DFT results

[hybrid DFT (HSE06)] SrCaNF [R3m, rhombohedral], (11-20) facet, 7.2 Å thick: calculated VBM–CBM gap = 1.40 eV
[DFT (r2SCAN)] Ba2MoO4 [I4/mmm, tetragonal], (001) facet, 13.5 Å thick: D(E) averaged from about 0.2 eV below to about 0.2 eV above E_F = 0.452 states/eV per atom
[DFT (PBEsol)] Mg3BeC4N8 [I222, orthorhombic] (remark: doubtful): directionally averaged hole effective mass (harmonic mean) = 1.389 m₀
[hybrid DFT (HSE06)] Y2Sc2CSb2 [I4/mmm, tetragonal], (100) facet, 6.7 Å thick: D(E) averaged from about 0.2 eV below to about 0.2 eV above E_F = 0.477 states/eV per atom
[r2SCAN+SOC] La8Al2Ge [C2/m, monoclinic], (001) facet, 20.1 Å thick: WF = 2.71 eV
[HISS] NaYTl2Cl6 [R-3], (11-20) surface, 11.3 Å film: ionization energy = 7.94 eV
[DFT-LDA] NbRhNi2 [Pmmn, orthorhombic], (001) facet, 9.2 Å thick (remark: doubtful: it includes the strain energy of another functional's geometry): surface energy per unit area = 2.94 J/m²
[DFT (PBEsol)] ordered Mg0.25Zn0.75O [C2/m, monoclinic], (001) facet, 11.1 Å thick: calculated VBM–CBM gap = 1.56 eV [lab value: Mg0.25Zn0.75O (alloy, P63mc): band gap = 3.83 eV (film, optical absorption)]